Calculated properties

GGA-PBEsol run on CdIn4O8Zn (F-43m) (remark: doubtful) finished: average electronic part of the relative permittivity = 4.931, Tr(κ_L)/3 at room temperature = 9.559 W/(m·K), directionally averaged lattice thermal conductivity at room temperature without isotope scattering = 9.635 W/(m·K), polarization-averaged long-wavelength refractive index = 2.221
GAM run on InPd10Zn (C2/m) finished: formation energy = -0.3 eV atom⁻¹
HSE run on BaEu4La (P4/mmm) finished: formation energy = 0.0 eV atom⁻¹
PET-OMat-S (machine-learned potential) run on Pb3GeO8 (R-3) (remark: without LO-TO splitting) finished: highest-frequency Γ mode without LO–TO splitting = 585 1/cm
GGA-PBEsol run on BNbO4 (F-43m), +1% biaxial strain in the (001) plane finished: ε(0) = 6
GAM run on HfPt2Cu (P4/mmm) finished: minimum optical phonon frequency ω_min at the Γ point (imaginary modes negative) = 114.9 1/cm
PET-OMAD-S (machine-learned potential) run on half-Heusler PdSnZr finished: G_VRH = 50.76 GPa, Hill-averaged Young's modulus = 133.9 GPa, elastic constant C11 = 181.7 GPa, elastic constant C12 = 93.84 GPa, elastic constant C44 = 55.90 GPa, ν_VRH = 0.319
r2SCAN+rVV10 run on Nb2CN (Amm2) finished: formation energy = -0.8 eV atom⁻¹
SevenNet-l3i5 (machine-learned potential) run on Ba3La4O9 (R32) (remark: without LO-TO splitting) finished: highest-frequency Γ mode without LO–TO splitting = 576 1/cm
GGA-PBEsol run on IrNi3Sc2 (R-3m) (remark: without LO-TO splitting) finished: highest-frequency Γ mode without LO–TO splitting = 337 1/cm
GGA-PBEsol run on Ca2MgN2 (C2/m), +0.5% (001) biaxial strain finished: energy relative to the unstrained structure = 0.411 meV/atom, ⟨σ_∥⟩ (tension positive) = 0.769 GPa
GW (G0W0@HSE06) run on AgC2Cs (P4/mmm) finished: calculated electronic band gap = 4.6 eV
PET-OMAD-S (machine-learned potential) run on InGaSb2 (R3m) finished: V/N = 32 A^3/atom
mBJ run on B2InN2P (I-4m2) finished: reciprocal of the direction-averaged inverse hole effective mass = 0.427 mₑ
GGA-PBEsol run on Cu4Ir3Pt (P4/mmm) finished: formation energy = 0.2 eV atom⁻¹
GGA-PBEsol run on cubic double perovskite MnO6Sr2W (remark: doubtful) finished: highest zone-center phonon frequency of the computed cell = 777.6 1/cm
HSE06+D3(BJ) run on InAl2Te3 (C2/m) finished: electron band mass = 0.33 mₑ
LDA (VWN) run on AgAl3Ti4 (I4/mmm), keeping the Sc4AgAl3 lattice finished: electronic density of states near the Fermi level (within about 0.2 eV) = 1.361 states/eV per atom
GGA-PBEsol run on Ta2AuAl (Cmm2) finished: compression modulus = 182 GPa
HSE run on Al2HgSe2Te2 (C2) finished: formation energy = -0.7 eV atom⁻¹
HSEsol run on OSc6Zn2 (Fm-3m) finished: V/N = 18 A^3/atom
GGA-PBEsol run on Na2RbS3SbSe (Cm), keeping the CsNa2SbSeS3 lattice finished: minimum optical phonon frequency ω_min at the Γ point (imaginary modes negative) = 51.94 1/cm, average electronic part of the relative permittivity = 4.075, polarization-averaged long-wavelength refractive index = 2.019
GGA-PBEsol run on HfMoRhZr (P4mm) finished: ρ(300 K) = 25 μΩ-cm
rev-vdW-DF2 run on Ge2STeSe2 (Cm) finished: calculated electronic band gap = 0.3 eV
HSE run on Cr2MnMo3V6 (Cmmm), uniaxial strain ε = -1.2% along [010] finished: calculated electronic band gap = 0.0 eV
GGA-PBEsol run on Cl6InScTl2 (R3), uniaxial strain ε = +3% along [1-100] finished: minimum optical phonon frequency ω_min at the Γ point (imaginary modes negative) = 30.39 1/cm, average electronic part of the relative permittivity = 4.113, polarization-averaged long-wavelength refractive index = 2.028
optPBE-vdW run on Cs2H4Pd (P4_2/mnm), uniaxial strain ε = +3.6% along [001] finished: V/N = 25 A^3/atom
r2SCAN+rVV10 run on Br4NbOTl (C2), strained +5.4% in shear between [010] and [100] finished: calculated E_g (direct) = 1.570 eV
rVV10 run on Ta3N (P-6m2) (remark: doubtful: it includes the strain energy of another functional's geometry) finished: formation energy = -0.4 eV atom⁻¹
r²SCAN run on BaBi2MnOTi (Pmmm) (remark: doubtful) finished: formation energy = -1.2 eV atom⁻¹
GGA-PBEsol run on Cr2F2OS2Sr2 (I4/mmm), P = 12 GPa finished: V/N = 13 A^3/atom
GGA-PBEsol run on Ag2HgI4 (P-42m) finished: unit-cell edge length a = 6.347 Å, lattice parameter c = 6.284 Å, density ρ = 6.060 g/cm³, avg. NN distance r_NN = 2.792 Å [experimental value: a = 6.34, c = 6.34 Å (diffraction); Ag2HgI4 (I-4): density 5.93 g/cm³]